First-principles data

crystal & space group & case & experiment & theory & mean atomic volume [Å³/atom] \\
\hline
rhombohedral CaF6Li2Sr & R3, No. 146 & - & - & HSE06 hybrid DFT & 11.8 \\
tetragonal K3O4V & I-42m, No. 121 & spin polarization neglected & K3O4V (I-42m): volume = 17.82 Å³/atom (diffraction) & DFT (PBE) & 19.4 \\
orthorhombic FePS & Fdd2, No. 43 & - & - & r2SCAN meta-GGA & 13.2 \\
triclinic CaFeO3 & P-1, No. 2 & - & - & r2SCAN+U & 12.0 \\
monoclinic Br9Co4I3 & C2, No. 5 & spin polarization neglected & - & r2SCAN+rVV10 & 25.6 \\
Mn2FeCl6 & Pbcn & - & - & r2SCAN+U+rVV10 & 21.4 \\
cubic CdEu2Pb & Fm-3m, No. 225 & - & - & r2SCAN meta-GGA & 30.9 \\
orthorhombic CaNi3ScSi4 & Cmcm, No. 63 & - & - & r2SCAN meta-GGA & 14.9 \\
orthorhombic FeMn2O3 & Immm, No. 71 & - & - & r2SCAN+U & 10.7 \\
GdNi2B2 & I4/mmm & - & - & r2SCAN meta-GGA & 12.1 \\
Al2SiO4F2 & Pnma & - & volume = 9.57 Å³/atom (298 K, diffraction) & r2SCAN meta-GGA & 9.5 \\
RhGeSe & P21/c & - & - & r2SCAN meta-GGA & 17.9 \\